Simulation summary

* Ta$_2$VN$_3$ (tantalum vanadium nitride) (space group #8): DFT (LDA) (remark: doubtful: it includes the strain energy of another functional's geometry) formation energy -1.54 eV/atom
* Ca2RhNiGe2 (space group P-4m2): AM05 formation energy -0.61 eV/atom
* Zr$_4$TiGa intermetallic (space group #123): DFT-PBEsol electronic density of states near the Fermi level (within about 0.4 eV) 1.185 states/eV per atom
* W$_2$Cr$_3$Fe intermetallic (space group #38): MS1 electronic density of states near the Fermi level (within about 0.2 eV) 0.736 states/eV per atom, spin polarisation near the Fermi level 19.30 %, maximum local spin moment 1.788 μ_B
* LaIr$_3$Cu$_2$ intermetallic (space group #191): r2SCAN+rVV10 formation energy -0.35 eV/atom
* Te$_2$AsPSe (space group #12): SCAN+rVV10 formation energy 0.06 eV/atom
* Ti2LiSn (space group Cmmm): SG4 volume per atom 16.8 Å³ per atom
* MgGa$_2$GeN$_4$ (space group #121), under uniaxial strain of -1.5% in the [001] direction, other dimensions fixed: DFT-HSE06 mean nearest-neighbour distance 1.901 Å, shortest center-to-vertex distance in the Mg coordination polyhedron 2.049 Å, longest Mg bond length in the first coordination shell 2.049 Å
* VW$_2$ intermetallic (space group #139), shear strain of +1.5% between the [001] and [110] directions: DFT-r2SCAN electronic density of states near the Fermi level (within about 0.2 eV) 0.444 states/eV per atom, average v$_F$ 6.816 10⁵ m/s, strain energy 0.825 meV per atom, τ 1.312 GPa
* Cu$_3$Pt intermetallic (space group #25): EAM (force field) (remark: doubtful: it relaxed to a cell whose proportions differ from the given one's by over 8%) volume per atom 11.8 Å³ per atom
* ScWO$_4$ (scandium tungsten oxide) (space group #65), constrained to the DyWO$_4$ lattice: DFT-r2SCAN lowest q = 0 optical phonon frequency ν$_{opt}$ (minus sign if imaginary) -107.8 cm-1
* In$_2$Ga$_4$P$_3$As$_3$ (space group #156): DFT-r2SCAN (remark: without LO-TO splitting) maximum zone-center phonon frequency (no LO-TO splitting) 372 cm-1
* RhCu$_5$ intermetallic (space group #123), constrained to the AuCu$_5$ lattice: DFT-r2SCAN phonon contribution to the basal-plane electrical resistivity at room temperature 10.61 μΩ cm, phonon-limited resistivity along the c axis at room temperature 14.93 μΩ cm, dimensionless electron–phonon coupling λ$_{el}$-ph 0.317, conduction-electron mean free path at room temperature 9.563 nm
* In$_3$PSb$_2$ (space group #44): DFT-r2SCAN (remark: without LO-TO splitting) maximum zone-center phonon frequency (no LO-TO splitting) 303 cm-1
* TiS (space group P63/mmc): HISS (remark: without LO-TO splitting) maximum zone-center phonon frequency (no LO-TO splitting) 356 cm-1
* YCu5Te (space group P4/mmm), on the lattice of YPd5Te: DFT-HSE06 calculated energy band gap 0.00 eV
* InB$_3$Sb$_2$As$_2$ (space group #38), biaxial ε$_∥$ = -4.5%, (001) plane: DFT-HSE06 calculated energy band gap 0.00 eV
* ZrTe (zirconium telluride) (space group #129): PET-OMAD-S+D3(BJ) (machine-learned potential) volume per atom 23.3 Å³ per atom [measured: ZrTe (P-6m2): volume = 23.68 Å³/atom (diffraction)]
* Mg$_3$In$_2$Se$_6$ (magnesium indium selenide) (space group #146): DFT-PBEsol volume per atom 27.6 Å³ per atom
* HfTaNbCu intermetallic (space group #216), constrained to the HfTaNbIr lattice: DFT-r2SCAN ρ(300 K) 26.5 μΩ cm
* Cd$_3$ZnSe$_4$ (cadmium zinc selenide) (space group #8): PBEsol+U volume per atom 26.6 Å³ per atom
* LaSbO$_4$ (space group #65): PET-OMAD-S (machine-learned potential) volume per atom 15.1 Å³ per atom
* Na2GeMoN4 (space group I-4), -0.8% uniaxial strain along [001]: DFT-r2SCAN volume per atom 14.1 Å³ per atom
* SrNaN (strontium sodium nitride) (space group #63): optB88-vdW volume per atom 18.2 Å³ per atom